First-principles data

When a (100) slab of orthorhombic V₅Au (Cmmm, No. 65) (8.7 Å thick film) is calculated with r²SCAN+SOC, the density of electronic states g(E) within roughly 0.2 eV on either side of the Fermi level is 1.171 states/eV per atom. We ran HSE on a Ti dopant on a Sc site (Ti_Sc) in hexagonal ScPt₂Zn₃ (P6/mmm, No. 191) (on 1 of 6 sublattice sites) and found that its density of electronic states g(E) within roughly 0.4 eV on either side of the Fermi level is 0.383 states/eV per atom, its spin polarization ratio near the Fermi energy is -5.52 % and its maximum local spin moment is 0.936 μB. When a (110) slab of tetragonal TaWGe₂Si₂ (P4/mmm, No. 123) (11.6 Å thick film) is calculated with DFT-LDA (remark: doubtful), the density of electronic states g(E) within roughly 0.2 eV on either side of the Fermi level is 0.592 states/eV per atom. We ran GGA-PBEsol on tetragonal NaMg₂AlSe₄ (I4̄2m, No. 121) and found that its Hill-averaged shear modulus GH is 11.37 GPa, its Hill Young's modulus EH is 31.07 GPa, its second-order elastic constant C11 is 66.22 GPa, its second-order elastic constant C12 is 35.15 GPa, its second-order elastic constant C13 is 37.33 GPa and its second-order elastic constant C33 is 34.74 GPa. We ran r²SCAN on orthorhombic ZnSnCSe (I2₁2₁2₁, No. 24) and found that its density of electronic states g(E) within roughly 0.4 eV on either side of the Fermi level is 0.026 states/eV per atom. When a Li dopant on a Cu site (Li_Cu) in rhombohedral Ca₂Pt₃Cu (R3̄m, No. 166) (on 1 of 4 sublattice sites) is calculated with HSE, the density of electronic states g(E) within roughly 0.4 eV on either side of the Fermi level is 0.384 states/eV per atom. We ran r²SCAN on tetragonal Hf₂Pt₂GaBi (I4̄2d, No. 122) and found that its formation energy from the elements is -0.92 eV/atom. We ran TPSS on a Lu dopant on an Y site (Lu_Y) in y-yttrium pyrosilicate (on 1 of 8 sublattice sites) (remark: doubtful: it includes the strain energy of another functional's geometry) and found that its substitution energy is 0.13 eV. Experimentally, WB2 (P6/mmm) has a volume of 8.03 Å³/atom (diffraction). We ran r²SCAN+SOC on rhombohedral WB₂ (tungsten diboride) (R3̄m, No. 166) and found that its atomic volume is 9.5 Å^3/atom. We ran GGA-PBEsol on the (110) surface of Co2NiAg (P4mm) (7.3 Å film) and found that its density of electronic states g(E) within roughly 0.2 eV on either side of the Fermi level is 1.004 states/eV per atom, its spin polarization ratio near the Fermi energy is -67.93 % and its maximum local spin moment is 1.819 μB. When rhombohedral Ta₆Nb₆Pd₃Pt (R3, No. 146) is calculated with r²SCAN, the calculated energy gap is 0.00 eV. When a neutral vacancy on the Mg sublattice (V_Mg) in monoclinic Mg₂Pb₃S₄Se (C2/m, No. 12) (30-atom cell, chemical potentials of the pure elements) is calculated with HSE (remark: doubtful: it includes the strain energy of another functional's geometry), the formation energy E_f is 4.22 eV. We ran PET-OMat-S (machine-learned potential) on a Fe dopant on a Ge site (Fe_Ge) in tetragonal Hf₂Ge (I4/mcm, No. 140) (on 1 of 8 sublattice sites) and found that its substitution energy is 1.99 eV. We ran HISS on monoclinic Ca₄Cu₃NiSi₈ (C2/m, No. 12) and found that its calculated energy gap is 0.00 eV. When a (101) slab of tetragonal Pt₅Zn₄Ga (P4/mmm, No. 123) (8.4 Å thick film) is calculated with HSE, the work function φ is 4.86 eV. We ran PET-MAD-S 1.6+D3(BJ) (machine-learned potential) on BaSrIn2Al2Te8 (P422) and found that its Hill-averaged shear modulus GH is 14.90 GPa, its Hill Young's modulus EH is 37.39 GPa, its maximum zone-centre vibrational frequency of the computational cell is 322.9 1/cm, its alloy formation enthalpy from the P4/nbm parent compounds BaInAlTe₄ and SrInAlTe₄ is 1.001 meV/atom, its isotropic Poisson ratio (VRH) is 0.254 and its polycrystalline longitudinal elastic wave velocity vl is 2.982 km s⁻¹. When a neutral Y interstitial in Y8Ni (P-62m) (27-atom cell, Ni-rich) is calculated with HSE (remark: doubtful: it includes the strain energy of another functional's geometry), the formation energy E_f is 1.86 eV. We ran SevenNet-0 (machine-learned potential) on LiFeSn2O6 (R3) and found that its atomic volume is 11.5 Å^3/atom. When hexagonal Co₂AgAl (P6̄m2, No. 187) is calculated with PET-OMat-S (machine-learned potential), the bulk modulus is 129 GPa. We ran r²SCAN+rVV10 on a (010) slab of monoclinic Mg₂C₃ (magnesium sesquicarbide) (C2/m, No. 12) (14.0 Å thick film) (remark: doubtful: it includes the strain energy of another functional's geometry) and found that its specific surface energy is 0.95 J/m2. We ran DFT-LDA on a (001) slab of orthorhombic AuCu₃In (Imma, No. 74) (6.4 Å thick film) and found that its density of electronic states g(E) within roughly 0.2 eV on either side of the Fermi level is 0.295 states/eV per atom. When a neutral vacancy on the Pu sublattice (V_Pu) (next to 6 S) in cubic ordered PuSe₀.₂₅S₀.₇₅ (Pm3̄m, No. 221) (periodic cell with 32 atoms) is calculated with GGA-PBEsol, the density of electronic states g(E) within roughly 0.4 eV on either side of the Fermi level is 2.739 states/eV per atom, the spin polarization ratio near the Fermi energy is 89.94 %, the cell spin magnetic moment is 83.02 μB and the maximum local spin moment is 4.860 μB. Experimentally, InS (Pnnm) has a band gap of 2.07 eV (β, orthorhombic, indirect). We ran optB88-vdW on InS (Pnnm) and found that its calculated widest band gap in the vicinity of the Fermi level is 1.338 eV and its calculated highest occupied to lowest unoccupied eigenvalue gap is 1.338 eV. We ran HSE on monoclinic Cu₂Ag₃PdSn₂ (Pm, No. 6) (remark: doubtful: it includes the strain energy of another functional's geometry) and found that its alloy formation enthalpy from the Pmm2 parent compounds Cu₃Ag₃Sn₂ and Ag₃Pd₃Sn₂ is -14.57 meV/atom. When a 2D form of monoclinic InSbSe (Cm, No. 8) (1L) is calculated with HSE06+D3 (remark: doubtful), the ionization potential is 5.63 eV. When monoclinic Cd₃S₂Se (C2/c, No. 15) is calculated with BLYP (remark: doubtful: it includes the strain energy of another functional's geometry), the formation energy from the elements is -0.51 eV/atom. We ran r²SCAN on a Hf dopant on a Ti site (Hf_Ti) (site 1 of 7) in orthorhombic Ti₁₃Nb₃ (Amm2, No. 38) (on 1 of 26 sublattice sites) and found that its density of electronic states g(E) within roughly 0.4 eV on either side of the Fermi level is 1.295 states/eV per atom. When a neutral Se vacancy (site 5 of 6) in ZrSn4S4Se6 (P3m1) (45-atom cell, from the pure elements) is calculated with r²SCAN+D3(BJ), the formation energy E_f is 3.27 eV. When rhombohedral MgPb₃S₂Se₂ (R3̄m, No. 166) is calculated with PET-OMat-S (machine-learned potential), the atomic volume is 26.0 Å^3/atom. We ran HSE06+D3(BJ) on a Te dopant on a Sn site (Te_Sn) in 4H-tin(IV) sulfide (on 1 of 18 sublattice sites) and found that its substitution energy is 2.05 eV. We ran HSE on a neutral Ta vacancy (11-fold site) in TaRuB (Pmma) (36-atom cell, from the pure elements) (remark: doubtful: it includes the strain energy of another functional's geometry) and found that its formation energy E_f is 3.53 eV. We ran GGA-PBEsol on a (100) slab of orthorhombic Ag₃PSe₄ (Pmn2₁, No. 31) (3.9 Å thick film) and found that its electron affinity (EA) is 4.16 eV.